Pb3Zn2Te5 (lead zinc telluride) in R-3m | PBEsol | mean atomic volume: 28.8 Å³/atom
MgAl2Se4 in Ama2 | MACE-MPA-0 (machine-learned potential) | mean atomic volume: 26.2 Å³/atom
W3Mo2Ru3 intermetallic in Pm | r2SCAN | mean atomic volume: 15.1 Å³/atom
Ba2WCuO6 (barium tungsten copper oxide) in I4/mmm, +1% biaxial strain in the (001) plane | r2SCAN | mean atomic volume: 13.6 Å³/atom; vs experiment: unstrained Ba2WCuO6 (I4/m): volume = 13.37 Å³/atom (diffraction)
ZrSnSe2S2 in P-4 | SevenNet-0 (machine-learned potential) | mean atomic volume: 33.0 Å³/atom
SiO2 in P212121, -1% biaxial strain in the (010) plane | BKS (force field) | mean atomic volume: 13.0 Å³/atom; vs experiment: unstrained SiO2 (P3221): volume = 12.56 Å³/atom (diffraction)
BaSrNb2O6 (barium strontium niobium oxide) in Fm-3m | r2SCAN | mean atomic volume: 13.5 Å³/atom
NaMnO2 (sodium manganese oxide) in P2/c, +0.75% uniaxial strain along [001] | PET-OMat-S (machine-learned potential) | mean atomic volume: 11.4 Å³/atom; vs experiment: unstrained NaMnO2 (C2/m): volume = 10.70 Å³/atom (diffraction)
tetragonal YNbO4 in I41/a, +2% biaxial strain in the (001) plane | LDA | mean atomic volume: 12.1 Å³/atom; vs experiment: unstrained YNbO4 (C2/c): volume = 12.22 Å³/atom (diffraction)
ZrSe3 (zirconium selenide) in Cmcm, at 2 GPa | r2SCAN+D3(BJ) | mean atomic volume: 23.2 Å³/atom; vs experiment: ZrSe3 (P21/m) at ambient pressure: volume = 23.89 Å³/atom (diffraction)
I2Br in C2, +0.5% uniaxial strain along [100] | MACE-MPA-0+D3(BJ) (machine-learned potential) | mean atomic volume: 41.3 Å³/atom
NbGe7C8 in P3m1 | LDA | mean atomic volume: 12.0 Å³/atom
Nb4TaC5 (niobium tantalum carbide) in I4/m | HSEsol+SOC | mean atomic volume: 10.9 Å³/atom
Heusler MnCo2Si in Fm-3m | r2SCAN | mean atomic volume: 10.9 Å³/atom; vs experiment: volume = 11.09 Å³/atom (diffraction)
LiNbO3-type MgTiO3, +0.75% uniaxial strain along [1-100] | HSE06 | mean atomic volume: 10.2 Å³/atom; vs experiment: unstrained MgTiO3 (R-3): volume = 10.26 Å³/atom (diffraction)
NbW6Al intermetallic in R-3m | MS1 | mean atomic volume: 15.8 Å³/atom
HfSe2 (hafnium selenide) in Pnma | HSE06+D3(BJ) | mean atomic volume: 19.4 Å³/atom
BaPbTi2O6 (barium lead titanium oxide) in Pmm2 | MACE-MPA-0+D3(BJ) (machine-learned potential) | mean atomic volume: 12.9 Å³/atom
Y2Re2CSi2 in C2/m, at 9 GPa | r2SCAN | mean atomic volume: 16.2 Å³/atom
GaBiSe (gallium bismuth selenide) in R-3m | rev-vdW-DF2 | mean atomic volume: 26.0 Å³/atom
Hf5ZrSn2Ge (hafnium zirconium tin germanide) in Amm2, +2.4% uniaxial strain along [010] | SevenNet-0 (machine-learned potential) | mean atomic volume: 21.6 Å³/atom
Pb3Y2MoO9 in P-3m1 | r2SCAN | mean atomic volume: 15.1 Å³/atom
YCu2Si (yttrium copper silicide) in Cmcm | PBEsol | mean atomic volume: 15.8 Å³/atom
K2BaIrO5 (potassium barium iridium oxide) in Immm, +0.5% biaxial strain in the (001) plane | MACE-MPA-0 (machine-learned potential) | mean atomic volume: 16.9 Å³/atom